HSE06 gives SrAl2O4 (P21/c) a theoretical bandgap of 6.14 eV. When SrAl2O4 (P21) is measured, the optical gap is 6.5 eV (onset of fundamental absorption in VUV spectra).

HSE06 gives PbSiTe2 (Pm) (remark: without spin-orbit coupling) a theoretical bandgap of 0.50 eV.

r2SCAN predicts that AlTi₄ON₂ (P6₃/mmc) has a theoretical bandgap of 0.00 eV.

HSE06 gives AgGaGeSe₄ (I4̄) a theoretical bandgap of 2.20 eV. Measurements on AgGaGeSe4 (tetragonal) find a band gap of 2.27 eV.

GW (G0W0 from r2SCAN) predicts that ZrSnO4 (P2/c) (start: r²SCAN) has a theoretical bandgap of 5.77 eV.

HSE06 gives Mg6MnS8 (Fm-3m) a theoretical bandgap of 1.34 eV.

r2SCAN predicts that Hf4PdC3 (P63/mmc) has a theoretical bandgap of 0.00 eV.

r2SCANh predicts that Ba₄Ti₃O₁₀ (Fmm2) has a theoretical bandgap of 3.62 eV.

HSE06 predicts that BaY2O4 (Pnma) has a theoretical bandgap of 4.86 eV.

HSE06 gives Y4In4O11 (P1) a theoretical bandgap of 2.32 eV.

HSE06 gives Na2HgGeTe4 (I-42m) a theoretical bandgap of 0.54 eV.

r2SCAN+rVV10 predicts that K₂CN₂ (C2/m) has a theoretical bandgap of 3.90 eV.

HSE06 predicts that HfGe2O6 (C2/c) has a theoretical bandgap of 5.99 eV.

G0W0 with spin-orbit coupling predicts that In3AsS3 (R3m) has a theoretical bandgap of 0.66 eV.

r2SCAN predicts that TaRh₆In₅ (Cmmm) has a theoretical bandgap of 0.00 eV.

QSGW predicts that Zn2GeSiAs4 (I-4) has a theoretical bandgap of 1.75 eV.

HSE06 predicts that AgCu2PS4 (Pmn21) has a theoretical bandgap of 2.44 eV.

HSE06 predicts that CaZn(CO₃)₂ (R3̄) has a theoretical bandgap of 6.17 eV.

HSE06 predicts that CuRhSnS4 (P4122) has a theoretical bandgap of 2.01 eV.

PBE0 predicts that NaCl-type CaTe has a theoretical bandgap of 2.99 eV. As measured, it has an optical gap of 4.1 eV.

HSE06 gives Ag2MgGeTe4 (I-4) a theoretical bandgap of 1.09 eV.

HSE06 gives Bi₂Ge₃O₉ (P6₃/m) a theoretical bandgap of 4.53 eV.

HSE06 gives double perovskite Sr₂TbRuO₆ (remark: 4f levels left out) a theoretical bandgap of 2.40 eV.

r2SCAN gives La₅Pb₃Se (P6₃/mcm) a theoretical bandgap of 0.00 eV.

an optimally tuned hybrid with spin-orbit coupling predicts that C-type La₂O₃ has a theoretical bandgap of 5.57 eV. In the lab, La2O3 (C-form, Ia-3) shows an optical gap of 5.6 eV (film, onset of strong absorption, UV absorption edge).

r2SCAN+rVV10 predicts that Pb3Sb8 (R-3m) has a theoretical bandgap of 0.00 eV.

r2SCAN gives double perovskite NaBa₂ReO₆ a theoretical bandgap of 2.36 eV.

HSE06 predicts that SiSe (Cmc21) has a theoretical bandgap of 0.90 eV.

r2SCAN+rVV10 predicts that Cd₅SeS₄ (P6₃mc) (spin polarisation off) has a theoretical bandgap of 1.25 eV.

HSE06 predicts that SrNb2O6 (C2221) has a theoretical bandgap of 4.43 eV. Measurements on SrNb2O6 (P21/c) find a band gap of 4.18 eV (powder, UV-vis diffuse reflectance absorption edge).

HSE06 gives BaHoAgSe₃ (Cmcm) (remark: 4f levels left out) a theoretical bandgap of 2.03 eV.

HSE06 gives low quartz (SiO₂) a theoretical bandgap of 7.78 eV. Experimentally, it has a band gap of 9.0 eV (quartz, approximate).